Calculated properties

formula & symmetry & case & method & remark & result & experiment \\
\hline
trigonal SrPbZn2O2S2 & P3m1 & 2D sheet, number of layers: 1 & SevenNet-0 (machine-learned potential) & doubtful: it includes the strain energy of another functional's geometry & ΔH$_{f}$ -1.23 eV/atom & - \\
EuCuGa$_{2}$ & Cmcm, no. 63 & - & DFT-r2SCAN & - & magnetic moment per atom 1.76 Bohr magnetons per atom & - \\
Mg$_{7}$Sn (100) & I4/mmm, no. 139 & 6.7 Å film & optB88-vdW & doubtful: it includes the strain energy of another functional's geometry & surface energy σ 0.80 J/m2 & - \\
BaZnSe$_{2}$ & P4$_{2}$/m, no. 84 & - & DFT-r2SCAN & - & orientationally averaged effective hole mass (harmonic average) 0.703 m0 & - \\
InGa$_{6}$P$_{3}$As$_{4}$ & R3m, no. 160 & neutral P-on-Ga antisite defect (PGa) (site 4 of 6), 42-atom cell, from the pure elements & DFT-r2SCAN & - & defect formation enthalpy ΔH$_{f}$ 2.93 eV & - \\
RbAuSeS$_{2}$ (110) & C2/c, no. 15 & 10.9 Å film & DFT-PBEsol & - & ionization potential (IP) 5.18 eV & - \\
Hf$_{2}$Ni$_{3}$CuAl$_{2}$ (11$\bar{2}$0) & P3m1, no. 156 & 4.1 Å film & r²SCAN+rVV10 & - & density of states N(E) averaged over approximately E$_{F}$ ± 0.2 eV 0.756 states/eV per atom & - \\
GdCoPb$_{2}$Si & Fmm2, no. 42 & - & DFT-PBEsol & - & mean Pb NN distance 2.555 Å & - \\
9R-BaGeO$_{3}$ & - & - & SCAN+rVV10 & - & volume 12.9 Å3/atom & - \\
CdCN2 & C2/m & - & DFT-r2SCAN & - & volume 13.3 Å3/atom & CdCN2 (R-3m): volume 13.10 Å³/atom (diffraction) \\
LaRhNiAl2 & Cmme & Cu substituting for Rh, 1 in 6 & PET-MAD-S 1.6 (machine-learned potential) & - & substitution energy E$_{sub}$ 1.50 eV & - \\
Pd$_{4}$Cu$_{3}$In$_{2}$ (010) & C2/m, no. 12 & 6.0 Å film & optB88-vdW & doubtful: it includes the strain energy of another functional's geometry & surface energy σ 1.44 J/m2 & - \\
AgAuO$_{2}$ & P2$_{1}$/m, no. 11 & - & rev-vdW-DF2 & - & ΔH$_{f}$ -0.15 eV/atom & - \\
Sr$_{2}$CaPt$_{4}$Ga$_{3}$ & P$\bar{4}$m2, no. 115 & neutral Sr vacancy (VSr), 30-atom cell, from the pure elements & PET-OMat-S (machine-learned potential) & - & defect formation enthalpy ΔH$_{f}$ 2.52 eV & - \\
SrGe$_{2}$I$_{6}$ & - & free-standing 2D crystal & DFT (LDA) & - & calculated largest eigenvalue gap in the neighborhood of the Fermi level 2.293 eV; calculated HOMO-LUMO gap 2.293 eV & - \\
BaUSi2O8 & Cmcm & neutral Si interstitial, 24-atom cell & DFT-PBEsol & - & largest atomic shift in the host crystal 0.365 Å & - \\
Sn$_{3}$GeCSi$_{7}$ & Cm, no. 8 & - & DFT-PBEsol & - & average distance from Ge to its 4 nearest neighbors 2.441 Å; average distance from C to its 4 nearest neighbors 2.027 Å & - \\
YNb$_{2}$Ru$_{3}$ (110) & P4/mmm, no. 123 & 6.7 Å film & DFT-HSE06 & - & density of states N(E) averaged over approximately E$_{F}$ ± 0.2 eV 0.590 states/eV per atom & - \\
Sc$_{4}$SeS$_{3}$ & Pm$\bar{3}$m, no. 221 & - & mBEEF & - & density of states N(E) averaged over approximately E$_{F}$ ± 0.4 eV 0.582 states/eV per atom & - \\
BiSeBr & P3m1, no. 156 & free-standing 2D crystal, 2 layers & r²SCAN+D3(BJ) & doubtful & conduction band minimum below the vacuum level 4.44 eV & - \\
Cu2InO4 & I41/a & - & DFT-r2SCAN & - & density of states N(E) averaged over approximately E$_{F}$ ± 0.4 eV 0.267 states/eV per atom; near-E$_{F}$ spin polarization 84.82 %; max. atomic spin moment m$_{s}$ 0.332 μB & - \\
CsBeF$_{3}$ (001) & P2$_{1}$2$_{1}$2$_{1}$, no. 19 & 19.4 Å film & DFT (LDA) & - & ionization potential (IP) 7.48 eV & - \\
Nb3CrAl2C2 & P3m1 & - & DFT-HSE06 & - & calculated electronic band gap 0.00 eV & - \\
La$_{2}$PtSe & P6$_{3}$/mmc, no. 194 & - & PET-OMAD-S (machine-learned potential) & - & lowest zone-center optical phonon frequency (negative if imaginary) 29.90 cm-1 & - \\